compound, symmetry, case, method, remark, result, experiment
EuGe2, #191, "(11-20) slab, film thickness 6.6 Å", PBE, -, max. atomic spin moment ms 6.580 μ_B, -
corundum-type Ti2O3, R-3c, "(0001) surface, 4.6 Å film", PBE, doubtful: it includes the strain energy of another functional's geometry, surface energy σ 1.10 J m-2, -
Ge2Se3Sn2Te, #6, -, optB88-vdW, doubtful: it includes the strain energy of another functional's geometry, ΔHf -0.34 eV per atom, -
CdScInSe4, P222, -, PBE, doubtful, ε(0) 11.0, -
Ta2VB6, R-3m, "neutral B interstitial, 36-atom cell, from the pure elements", PBEsol, doubtful: it includes the strain energy of another functional's geometry, formation enthalpy 5.40 eV, -
BiClNb, #156, "isolated sheet, 4-layer stack", LDA, doubtful: the differences between the cells may be largely numerical noise or rounding, electronic DOS in a window of about ±0.2 eV centered on the Fermi energy 0.577 states/eV per atom, -
Co2FeMn, #44, "(010) slab, film thickness 6.0 Å", PBEsol, -, surface energy σ 2.68 J m-2, -
BaSSe, #9, "(010) slab, film thickness 9.9 Å", PBE0@PBE, -, E_vac − E_VBM 5.39 eV, -
Ge2NiRu, #4, "(100) slab, film thickness 9.5 Å", LDA, -, vacuum work function 4.60 eV, -
ZrGe2, P21/m, -, PW91, -, cell volume per atom 18.8 Å³ per atom, ZrGe2 (Cmcm): volume = 17.78 Å³/atom (diffraction)
A-type Gd2O3, -, "(0001) slab, film thickness 17.9 Å", PBE, -, surface energy σ 0.71 J m-2, -
chalcopyrite CuGaS2, #122, "(110) slab, film thickness 3.8 Å", PBEsol, -, E_vac − E_VBM 5.79 eV, -
NiS, -, "(001)-cut slab, film thickness ~14 Å", PBE, -, vacuum work function 5.19 eV, -
S4Se2W3, #8, -, LDA, doubtful, CBM effective mass 0.51 m_e, -
Mo2S3Se3W, #8, "isolated sheet, 2-layer stack", rev-vdW-DF2, doubtful, CBM depth below vacuum 3.75 eV, -
Br5Cl4Cs3Mg3, #2, -, SevenNet-0 (machine-learned potential), -, VRH shear modulus G 8.10 GPa; Young's modulus E in the Hill approximation 21.05 GPa; ω_max(Γ) of the simulation cell 291.1 cm^-1; mixing energy relative to CsMgCl3 and CsMgBr3 in the R-3m structure 0.484 meV/atom; Voigt-Reuss-Hill Poisson ratio ν_VRH 0.300; polycrystalline longitudinal sound velocity 2.823 km s⁻¹, -